First-principles data

1. Nb$_5$C$_2$N$_3$ [R-3m, #166], under 8 GPa: LAK density of states within about 0.2 eV of the Fermi level 0.402 states/eV per atom
2. WHfO$_4$ [P2$_1$, #4], +3.6% uniaxial deformation along [100], cell otherwise fixed: LAK computed band gap 0.00 eV
3. TiZrPb$_2$O$_6$ [Amm2, #38]: PBE (remark: doubtful: the result may have an error that comes from the set-up or the analysis) mean electron effective mass 0.52 electron masses
4. Al$_2$GaInO$_6$ [R3, #146]: PBE elastic constant C13 100.9 GPa, elastic constant C33 316.6 GPa, elastic constant C44 75.23 GPa, Poisson's ratio (Hill average) 0.293, longitudinal speed of sound in a polycrystal 7.565 km/s, transverse speed of sound in a polycrystal 4.096 km/s
5. Mn$_2$Cu$_2$PAs [P4mm, #99]: LDA net magnetic moment 0.01 μB per atom
6. PdNi3GeSi3 [Pm]: MACE-MPA-0 (machine-learned potential) formation energy -0.46 eV per atom
7. Ni$_6$PtFe [Fm-3m, #225], +2% equibiaxial strain in (111): MACE-MPA-0 (machine-learned potential) volume 12.1 Å³ per atom
8. Zr$_2$Ba$_3$S$_7$ [I4/mmm, #139]: r²SCAN lattice constant a 5.013 Å, lattice constant c 25.73 Å, density 4.205 g/cm³, mean distance to the nearest neighbour 2.701 Å [experimental value: a = 4.998, c = 25.502 Å (295 K, diffraction)]